Formula & Space group & System & observed & Functional & Remark & Result \\
\hline
NaBe2Zn2P3 & R3m & R3m order with 50% unlike pairs & - & r2SCAN & - & median energy of the optical transitions 4.752 eV; energy relative to the R-3m order with 67% unlike pairs -15.85 meV/atom \\
In$_2$O$_4$Sr & No. 40 & (001) plane strained biaxially by +0.75% & unstrained In2O4Sr (tunnel structure, Pnma): band gap 3.6 eV & HSEsol & - & calculated smallest direct gap 2.712 eV \\
InTe & Fm-3m & - & volume 29.22 Å³/atom (diffraction) & LDA & - & volume 28.1 Å³/atom \\
Pt2NiZn & Pmmm & no spin & - & LDA (VWN) & doubtful: it includes the strain energy of another functional's geometry & energy relative to the ferromagnetic start -7.19 meV per Ni atom \\
Mo2Zr2S5Te3 & P3m1 & on the lattice of Mo2W2S5Te3 & - & r²SCAN+rVV10 & - & elastic constant C13 24.02 GPa; elastic constant C33 82.80 GPa; elastic constant C44 11.51 GPa; largest spin moment on one atom 0.355 μB; Poisson's ratio (Hill average) 0.338 \\
C$_{12}$H$_{12}$S$_4$ & No. 14 & under 1 GPa & - & rev-vdW-DF2 & - & calculated smallest direct gap 1.276 eV \\
Ca2IrO4 & I4/mmm & - & Ca2IrO4 (P-62m): volume 11.70 Å³/atom (diffraction) & HSE06 & doubtful: the cell isn't fully relaxed & volume 12.6 Å³/atom \\
Li$_5$MnPt$_6$ & No. 71 & cell parameters taken from Mg$_5$MnPt$_6$ & - & PBEsol+DMFT & - & largest lasting moment of a d shell in the paramagnet 4.039 μB; largest instantaneous moment of a d shell 4.137 μB \\